At the PBE level, Au in Fm-3m shows a volume per atom of 18 Å³ per atom. Experimentally, it has a volume of 16.88 Å³/atom (293 K, diffraction).

According to optB88-vdW, 2H-SiC in P63mc has a volume per atom of 11 Å³ per atom. Experimentally, it has a volume of 10.34 Å³/atom (diffraction).